Simulation summary

Compound & Space group & System & observed & Theory & Remark & Result \\
\hline
NiGe & P213 & - & - & LDA & - & density of states within about 0.2 eV of the Fermi energy 0.399 states/eV per atom \\
In-Sn-Bi compound In3SnBi & P2_1/m & - & - & PBEsol & doubtful & density of states within about 0.2 eV of the Fermi energy 0.394 states/eV per atom \\
RbKTiCl6 & I-4 & - & - & PBEsol & - & computed minimum direct band gap 2.113 eV \\
TiNb3S4Se4 & P3m1 & - & - & r2SCAN+D3(BJ) & - & volume 21.0 Å3/atom \\
As2S2Se & R-3m & - & As2S2Se (amorphous): optical gap 1.79 eV (298 K, glass; edge at 15% transmission, 0.178 cm thick (absorption about 8 cm-1), optical transmission) & HSE06+D3 & - & computed electronic band gap 1.26 eV \\
Ti-Zn-Cu compound TiZnCu & P6/mmm & - & - & PET-OMAD-S (machine-learned potential) & - & lowest zone-centre optic mode frequency (negative when imaginary) 74.55 cm^-1 \\
Ti-Ru-Pd compound Ti4RuPd & P4/mmm & - & - & r2SCAN & - & volume 15.5 Å3/atom \\
L21 MnCo2Si & - & (001) plane strained biaxially by -2.4% & unstrained MnCo2Si (L2_1 Heusler, Fm-3m): saturation moment per atom 1.242 μB (5 K, SQUID magnetometry) & PBEsol+SOC & - & total magnetic moment per atom 1.25 μB/atom \\
rock-salt strontium oxide & Fm-3m & - & shear modulus 60.7 GPa (240 K, Hill average of single-crystal elastic constants), Young's modulus 143 GPa (cubic, 293 K, polycrystal average from single-crystal data), C11 175.47 GPa (rock salt, 298 K), C44 56 GPa, transverse speed of sound 3.43 km/s (rock salt, polycrystal) & r2SCAN & - & modulus of rigidity (Hill average) 59.96 GPa; VRH Young's modulus 148.2 GPa; C11 185.1 GPa; C44 54.83 GPa; shear sound speed (polycrystalline) 3.469 km/s \\
ordered Sc3As2Te0.5S0.5 & C2/m & +1% strain applied along the [001] axis & - & HSEsol & - & computed electronic band gap 0.00 eV \\
Re-Co-Zn compound Re2Co3Zn & P-3m1 & - & - & SevenNet-0 (machine-learned potential) & doubtful: this method may have relaxed the cell to another structure than the given one & volume 12.4 Å3/atom \\
YBiO2Se & Cmcm & +2.4% biaxial strain in the (100) plane & - & PET-OMAD-S (machine-learned potential) & - & volume 18.1 Å3/atom \\